DFT results

- SrYAu2Zn2(11-20) (P-3m1, trigonal), film 9.1 angstroms in thickness: GGA-PBEsol (remark: doubtful) density of states within about 0.2 eV of the Fermi level 0.765 states/eV per atom
- CaPt3B (P-6m2), neutral O interstitial, 30-atom cell, from the pure elements: DFT-LDA (remark: doubtful: it includes the strain energy of another functional's geometry) defect formation energy -1.43 eV
- beta′-AgCd(110), film 14.1 angstroms in thickness: GGA-PBEsol surface energy 0.85 J/m2
- CdSnO3 (Pnma), (001) surface, 11.0 Å film: r²SCAN surface energy 1.37 J/m2
- SnGe6Se2S3Te2 (Imm2, orthorhombic): GGA-PBEsol volume 23.1 Å³/atom
- PuI3 (Cmcm, orthorhombic), 2D form, 2 monolayers: r2SCAN+D3(BJ) electron affinity 5.31 eV
- Y5Fe2(001) (C2/c, monoclinic), film 10.3 angstroms in thickness: r²SCAN mean distance to the nearest neighbour 2.599 Å, distance between the film's outermost nuclei 9.152 Å, shortest distance between two atoms 2.341 Å
- CuNb2Se6 (C2/m, monoclinic), 2D form, 2 monolayers: rVV10 density of states within about 0.2 eV of the Fermi level 0.391 states/eV per atom
- Zr12Fe6Al17Ni (C2, monoclinic): GGA-PBEsol (remark: not the ground state; doubtful) density of states within about 0.4 eV of the Fermi level 0.885 states/eV per atom
- KTaO3 (Pm-3m, cubic): GGA-PBEsol volume 12.7 Å³/atom; vs observed: volume 12.69 Å³/atom (298 K, diffraction)
- AlB2-type YB2, In_Y, 1 of 8 replaced: DFT-LDA density of states within about 0.4 eV of the Fermi level 0.312 states/eV per atom
- LaGe3 (R-3m, rhombohedral), V_Ge^{×} (12-fold site), Ge-rich limit, 48-atom supercell: GGA-PBEsol defect formation energy 0.38 eV
- Fe2Co2Ni(11-20) (R3m, rhombohedral), film 4.9 angstroms in thickness: r²SCAN work function 4.25 eV
- SrMgAgSn2(100) (I-4m2, tetragonal), film 13.8 angstroms in thickness: r²SCAN mean distance to the nearest neighbour 2.939 Å, distance between the film's outermost nuclei 12.18 Å, shortest distance between two atoms 2.768 Å
- ZrPdGe(010) (P2_1/m, monoclinic), film 5.9 angstroms in thickness: r2SCAN+SOC (remark: doubtful: it includes the strain energy of another functional's geometry) surface energy 2.07 J/m2
- RuPt2NiAl4 (I4/mmm, tetragonal), Au_Ni, 1 of 4 replaced: r²SCAN density of states within about 0.4 eV of the Fermi level 0.315 states/eV per atom
- BaBi2F12 (P-1, triclinic), 2D form, 1 layer thick: r2SCAN+D3(BJ) theoretical smallest direct gap 3.800 eV
- Ce5Si3 (I4/mcm), Ga substituting for Si (10-fold site), 1 in 12: r²SCAN (remark: doubtful: it includes the strain energy of another functional's geometry) substitution energy 0.48 eV
- BaZrO3 (I4/mcm, tetragonal), Ge_O (4-fold site), 1 of 24 replaced: revM11 (remark: doubtful) theoretical widest gap near the Fermi level 6.697 eV; vs observed: undoped BaZrO3 (Pm-3m): band gap 5.02 eV (powder, diffuse reflectance)
- YHfNi (P4/nmm): GGA-PBEsol density of states within about 0.2 eV of the Fermi level 0.944 states/eV per atom, shear modulus (Hill average) 36.96 GPa, Young's modulus (Hill average) 97.96 GPa, elastic constant C11 148.1 GPa, elastic constant C12 58.24 GPa, elastic constant C13 69.05 GPa
- Ta3W5 (Im-3m): EAM (force field) shear modulus (Hill average) 116.4 GPa, Young's modulus (Hill average) 303.8 GPa, elastic constant C11 391.9 GPa, elastic constant C12 194.3 GPa, elastic constant C44 129.8 GPa, highest zone-centre vibration of the computed cell 213.2 cm⁻¹
- V7Ru (Im-3m, cubic), v_V^{×} (next to 2 Ru and 6 V), supercell of 32 atoms: r²SCAN mean outward shift of the defect site's first shell of neighbours -0.083 Å, largest shift of a host atom 0.104 Å
- Cs3As2Cl9 (P-3m1, trigonal), Rb_Cs (site 2 of 2), 1 of 6 replaced: DFT-LDA theoretical widest gap near the Fermi level 2.576 eV, theoretical gap between filled and empty levels 2.576 eV
- ilmenite-type ZnGeO3, Pt_Zn, 1 of 8 replaced: GGA-PBEsol net spin moment of the cell 1.926 μB, largest spin moment on one atom 1.147 μB